We ran PET-OMat-S (machine-learned potential) on tetragonal Co2 La1 Si1 Sn1 [I4mm] and found that its V/N is 18.4 Å3/atom. When orthorhombic Mg3 Se4 Sn1 [Cmmm] is calculated with DFT-r2SCAN, the ΔE_f is -1.13 eV/atom. We ran PET-MAD-S 1.6 (machine-learned potential) on cubic Br3 Ca3 Sb1 [Pm-3m] and found that its VRH shear modulus G is 22.05 GPa, its VRH Young's modulus is 53.53 GPa, its stiffness matrix element C11 is 76.15 GPa, its stiffness matrix element C12 is 8.71 GPa, its stiffness matrix element C44 is 16.48 GPa and its Poisson's ratio (Hill) is 0.214. When L12 Fe3Pt [Pm-3m] (-1.2% equibiaxial strain in (110)) is calculated with DFT-HSE06, the magnetic moment is 2.47 μB/atom. In experiments on unstrained Fe3Pt (Cu3Au (L1_2) type, ordered, Pm-3m), the saturation moment per atom is 2.2 μB (extrapolated to 0 K, magnetization). We ran DFT-r2SCAN on monoclinic Ag2 In2 Se1 Te3 [C2] and found that its crystal density is 5.792 g cm⁻³, its avg. NN distance r_NN is 2.704 Å, its cell parameter a is 14.06 Å, its unit-cell edge length b is 6.448 Å, its unit cell dimension c is 6.407 Å and its β angle of the conventional unit cell is 116.5 deg. We ran DFT-r2SCAN on Cd3Se2S [Cmc21] and found that its maximum phonon frequency at Γ (simulation cell) is 272.9 1/cm and its ΔE_mix vs. P63mc CdS and P63mc CdSe is 1.909 meV atom⁻¹. We ran DFT-r2SCAN on CuTl3Sb2Te2 [P-4m2] and found that its lowest optical phonon frequency at Γ (imaginary shown as negative) is 18.07 1/cm. We ran DFT-HSE06 on Hf4N [Pm-3m] (-1.5% uniaxial strain along [001]) and found that its V/N is 18.2 Å3/atom. When AlB2N3 [Cmc21] (+2% biaxial strain in the (001) plane) is calculated with DFT-r2SCAN, the calculated E_g is 4.85 eV. We ran PET-MAD-S 1.6 (machine-learned potential) on BaSnF6 [Fm-3m] (+1.6% biaxial strain in the (001) plane, other dimensions held) (remark: without LO-TO splitting) and found that its highest-frequency Γ mode without LO–TO splitting is 584 1/cm. When beta-MoB [Cmcm] is calculated with DFT-r2SCAN, the cell parameter a is 3.146 Å, the unit-cell edge length b is 8.497 Å, the unit cell dimension c is 3.082 Å, the crystal density is 8.606 g cm⁻³, the avg. NN distance r_NN is 2.081 Å and the shortest center-to-vertex distance in the B coordination polyhedron is 1.846 Å. Measurements on it find a = 3.142, b = 8.496, c = 3.072 Å (on the paper's own axes) and a density of 8.4 g/cm³ (β). We ran GFN1-xTB (tight binding) on trigonal Ge12 Si3 Sn1 [P3m1] (-3% equibiaxial strain in (0001)) and found that its V/N is 23.4 Å3/atom.